NaPaN$_{2}$ (R$\bar{3}$m); DFT-HSE06; computed energy gap 3.49 eV
LaLuHgCd (F$\bar{4}$3m); DFT-r2SCAN; computed energy gap 0.00 eV
Al$_{2}$TeO$_{6}$ (P$\bar{3}$1m); DFT-HSE06; computed energy gap 3.78 eV
RbHgScTe$_{3}$ (Cmcm); DFT-HSE06; computed energy gap 1.47 eV
LiGe$_{2}$N$_{3}$ (Cmc2$_{1}$); DFT-HSE06; computed energy gap 2.97 eV
CaNb$_{2}$O$_{6}$ (P$\bar{3}$); DFT-HSE06; computed energy gap 5.49 eV
WSe$_{2}$ (P6$_{3}$/mmc); HSE06+D3; computed energy gap 1.21 eV; vs measured: band gap 1.2 eV (2H)
CaSnP$_{2}$Se$_{6}$ (P2$_{1}$); DFT-r2SCAN; computed energy gap 2.04 eV
cubic GeTe (Fm$\bar{3}$m); DFT-HSE06; computed energy gap 0.50 eV; vs measured: GeTe (distorted rock salt, R3m): band gap 0.6 eV
KTlGe (P6$_{3}$/mmc); r²SCAN+rVV10; computed energy gap 0.00 eV
Sr(IO3)2 (P21); G0W0 with spin-orbit coupling; computed energy gap 5.77 eV
BPO$_{4}$ (Pa$\bar{3}$); DFT-HSE06; computed energy gap 9.20 eV
KSnBr2F (Imm2); r²SCAN+rVV10; computed energy gap 3.47 eV
CaNH (R3m); evGW0; computed energy gap 4.05 eV
Nb$_{4}$Mo$_{3}$Pd (Im$\bar{3}$m); r²SCAN+rVV10; computed energy gap 0.00 eV
PdAu$_{2}$ (I4/mmm); DFT-r2SCAN; computed energy gap 0.00 eV
Si2OBr6 (R-3); DFT-HSE06; computed energy gap 5.46 eV
Sr$_{2}$FeH$_{5}$F (I4mm); DFT-HSE06; computed energy gap 4.02 eV
ZnV$_{2}$O$_{6}$ (P$\bar{1}$); DFT-HSE06; computed energy gap 3.67 eV; vs measured: ZnV2O6 (C2/m): band gap 2.09 eV (powder, diffuse reflectance)
KTl$_{2}$GaF$_{6}$ (Fm$\bar{3}$m); DD-RSH-CAM with spin-orbit coupling; computed energy gap 7.61 eV
GaSeCl (P63mc); HSE06+D3; computed energy gap 3.40 eV
AuAlSe$_{2}$ (P$\bar{4}$m2); r²SCAN+rVV10; computed energy gap 0.33 eV
RbBrF$_{4}$ (I4/mcm); DFT-HSE06; computed energy gap 5.15 eV
Cs$_{2}$WO$_{4}$ (I$\bar{4}$2d); DFT-r2SCAN; computed energy gap 4.48 eV
Ag2Se (Cmcm); DFT-HSE06; computed energy gap 1.43 eV; vs measured: Ag2Se (P212121): band gap 0.07 eV (approximate)
NaSi$_{2}$P$_{3}$ (Cc); r²SCAN+rVV10; computed energy gap 0.74 eV
CeMg2Si2-type BaPd$_{2}$As$_{2}$; DFT-r2SCAN; computed energy gap 0.00 eV; vs measured: band gap 0 eV (a metal, no gap)
ZnCN$_{2}$ (R$\bar{3}$m); r²SCAN+rVV10; computed energy gap 2.50 eV; vs measured: ZnCN2 (I-42d): band gap 4.32 eV (indirect gap)
Cd$_{3}$SnSe$_{5}$ (C222); DD-RSH-CAM with spin-orbit coupling; computed energy gap 2.02 eV
ThNiSn (F$\bar{4}$3m); DFT-r2SCAN; computed energy gap 0.45 eV
LiSnF3 (R3m); DFT-HSE06; computed energy gap 4.89 eV
BiSF (Pnma); DFT-HSE06; computed energy gap 1.98 eV